We ran DFT-LDA on Pt3AuZn4 (P4/mmm) and found that its volume is 14 Å³/atom. When TiTaWCu (F-43m) is calculated with PET-MAD-S 1.6 (machine-learned potential), the volume is 15 Å³/atom. We ran HSE06 hybrid DFT on Sc3In2Al2N7 (R-3m) (+1% biaxial strain parallel to (0001)) and found that its volume is 11 Å³/atom. When SiGe (P63mc) (-0.5% biaxial strain in the (10-10) plane) is calculated with GFN1-xTB (tight binding), the volume is 23 Å³/atom. We ran DFT (PBEsol) on RuAl2 (Fddd) (at a pressure of 2 GPa) and found that its volume is 14 Å³/atom. We ran SevenNet-0 (machine-learned potential) on CaRhO6Br (P312) and found that its volume is 13 Å³/atom. Experimentally, unstrained NbRu2Al (Fm-3m) has a volume of 14.43 Å³/atom (diffraction). We ran PET-OMat-S (machine-learned potential) on L21 NbRu2Al (+1.5% biaxial strain parallel to (001)) and found that its volume is 15 Å³/atom. When Mg2NiAl3 (P6_3/mmc) is calculated with optB86b-vdW, the volume is 16 Å³/atom. When SrLaN4 (C2) is calculated with r2SCAN meta-GGA, the volume is 15 Å³/atom. As measured, unstrained Na3Sb (P63/mmc) has a volume of 29.48 Å³/atom (diffraction). We ran vdW-DF3-opt1 on cubic sodium antimonide (uniaxially strained by -0.5% along [001]) and found that its volume is 26 Å³/atom. We ran DFT-LDA on BaSe2O6 (R3) and found that its volume is 22 Å³/atom. When YScNb2O8 (I-4) is calculated with DFT (PBEsol), the volume is 11 Å³/atom.